Calculated properties

Nb$_{2}$Si$_{2}$CN (P4mm)
functional: r2SCAN
D(E) averaged from about 0.2 eV below to about 0.2 eV above E$_{F}$: 0.311 states/eV per atom

wolframite indium tantalate (P2/c)
functional: HSEsol
calculated band gap: 5.2 eV

Nb2TiC3 (P-3m1)
functional: PBE
cell volume per atom: 11 Å3/atom

B1 scandium nitride, +2.25% biaxial (001) strain at constant perpendicular cell length
functional: PW91
D(E) averaged from about 0.2 eV below to about 0.2 eV above E$_{F}$: 0.018 states/eV per atom
E$_{strained}$ − E$_{unstrained}$: 16.02 meV/atom
average in-plane stress (tensile positive): 9.650 GPa

Sc2InGaN4 (Cmmm)
functional: r2SCAN
heat of formation: -1.1 eV atom⁻¹

B1 cesium bromide
functional: HSE06@PBE
calculated band gap: 5.6 eV
experiment: CsBr (Pm-3m): band gap 7.3 eV

hexagonal InGaO$_{3}$, +0.8% axial strain in the [0001] direction
functional: PBEsol
lattice parameter a: 3.321 Å
cell length c: 12.16 Å
ρ: 6.651 g cm⁻³
mean nearest-neighbour (NN) spacing: 1.995 Å
shortest center-to-vertex distance in the Ga coordination polyhedron: 1.917 Å
maximum first-shell Ga–neighbour separation r$_{max}$: 1.974 Å
experiment: unstrained InGaO3 (P63/mmc): a = 3.31, c = 12.039 Å (database record of J. Inorg. Nucl. Chem. 30)

HfMoN2 (P-6m2)
functional: PBEsol
directionally averaged resistivity–mean free path product: 9.112 10⁻¹⁶ Ω m²
ab-plane ρ × λ: 8.317 10⁻¹⁶ Ω m²
ρ$_{0λ}$ along c: 11.27 10⁻¹⁶ Ω m²
Poisson's ratio (Voigt–Reuss–Hill average): 0.314
longitudinal wave speed c$_{L}$ in a polycrystal: 6.414 km s⁻¹
transverse elastic wave velocity in the polycrystal: 3.342 km s⁻¹

WSiC$_{2}$ (R3m)
functional: PBEsol
heat of formation: 0.3 eV atom⁻¹

cubic zirconium carbide
functional: PBEsol
heat of formation: -0.9 eV atom⁻¹
experiment: formation enthalpy -181.7 kJ/mol (B1, 298 K)

ceria (CeO2) (Fm-3m), +1.5% biaxial strain in the (001) plane
functional: SevenNet-l3i5 (machine-learned potential)
cell volume per atom: 14 Å3/atom
experiment: unstrained CeO2 (Fm-3m): volume 13.18 Å³/atom (298 K, diffraction)

CsCl-type ZrRu, under biaxial strain of +3% in the (001) plane
functional: PBE
ρ$_{0λ}$ along c: 17.99 10⁻¹⁶ Ω m²
E$_{strained}$ − E$_{unstrained}$: 33.02 meV/atom
average in-plane stress (tensile positive): 10.06 GPa